| formula | space group | case | method | remark | maximum zone-center phonon frequency (no LO-TO splitting) [cm^-1] | observed |
|---|---|---|---|---|---|---|
| Cu2MnSiSe4 | I-42m | - | LC-ωPBE | without LO-TO splitting | 456 | - |
| C2BrNO | P-1 | - | HSE06+D3 | without LO-TO splitting | 2382 | - |
| BaB2PbO6 | R-3 | +3% biaxial strain in the (10-10) plane, other dimensions held | PBEsol | without LO-TO splitting | 1168 | - |
| Cu2YMg | Fm-3m | - | r2SCAN | without LO-TO splitting | 237 | - |
| WMo5 | C2/m | - | EAM (force field) | without LO-TO splitting | 283 | - |
| RhRuTiGe | F-43m | - | vdW-DF2 | without LO-TO splitting | 191 | - |
| Sn2ZrS5Se | P3m1 | - | PET-OMat-S+D3(BJ) (machine-learned potential) | without LO-TO splitting | 350 | - |
| AlSc2N3 | Immm | ε_[001] = -1%, uniaxial | r2SCAN | without LO-TO splitting | 648 | - |
| Al2NbCu | P4/mmm | - | PET-OMat-S (machine-learned potential) | without LO-TO splitting | 355 | - |
| BaMgAu2Sn | I-4m2 | - | SevenNet-0 (machine-learned potential) | without LO-TO splitting | 175 | - |
| NaGaO2 (sodium metagallate) | I-42d | - | PBEsol | without LO-TO splitting | 710 | - |
| TaW3Mo4 | Pmmm | - | PET-OMat-S (machine-learned potential) | without LO-TO splitting | 256 | - |
| ordered Ga0.6Al0.4P0.4Sb0.6 | R3m | - | r2SCAN | without LO-TO splitting | 423 | - |
| MgTiN2 | I41/amd | on the lattice of MgTaN2 | HSE06 | without LO-TO splitting | 581 | - |
| kesterite CZSiS | I-4 | - | r2SCAN | without LO-TO splitting | 487 | - |
| ordered YScSe1.5S0.5 | Pm | - | PET-OMat-S (machine-learned potential) | without LO-TO splitting | 321 | - |
| orthorhombic barium silicide | - | ε_[001] = +1%, uniaxial | PBEsol | without LO-TO splitting | 486 | BaSi2 (orthorhombic, Pnma): highest zone-centre phonon 486 cm⁻¹ (film, Raman microscopy) |
| alpha-zinc pyrovanadate | - | - | PBEsol | without LO-TO splitting | 964 | - |
| Ag4PdSr | P-6m2 | - | PBEsol | without LO-TO splitting | 215 | - |
| zinc orthosilicate-III | Pnma | +4.5% shear deformation between [001] and [010] | rigid-ion Morse (force field) | without LO-TO splitting | 920 | - |
| PbSi3Ge4 | Pm | - | PBEsol | without LO-TO splitting | 446 | - |
| Pd2LaBa | P4/mmm | - | PBEsol | without LO-TO splitting | 131 | - |
| SnCaF6 | P312 | under an applied pressure of 16 GPa | PBEsol | without LO-TO splitting | 643 | - |
| BaSb2Al2O7 | R32 | +2.4% uniaxial strain along [11-20] | PBEsol | without LO-TO splitting | 973 | - |
| BaAuGa3 | I4mm | - | PET-MAD-S 1.6 (machine-learned potential) | without LO-TO splitting | 174 | - |
| GeBiTe3 | R-3 | lattice parameters set to SiBiTe3 values | PET-OMat-S+D3(BJ) (machine-learned potential) | without LO-TO splitting | 276 | - |
| ZnNi4Yb | F-43m | - | PBEsol | without LO-TO splitting | 353 | - |
| AgCs5Cl4 | I4/mmm | - | PET-MAD-S 1.6 (machine-learned potential) | without LO-TO splitting | 140 | - |
| Pt2Co | Immm | - | PET-OMat-S (machine-learned potential) | without LO-TO splitting | 185 | - |
| HgCd2Se3 | Cc | -0.75% (001) biaxial strain | Stillinger-Weber (force field) | without LO-TO splitting | 253 | - |
| molybdic oxide-II | - | - | rVV10 | without LO-TO splitting | 994 | MoO3 (Pnma): highest zone-centre phonon 1004 cm⁻¹ (298 K, b_u Mo-O stretch, infrared) |
| Pb4SSeTe2 | Pm | - | r2SCAN+rVV10 | without LO-TO splitting | 192 | - |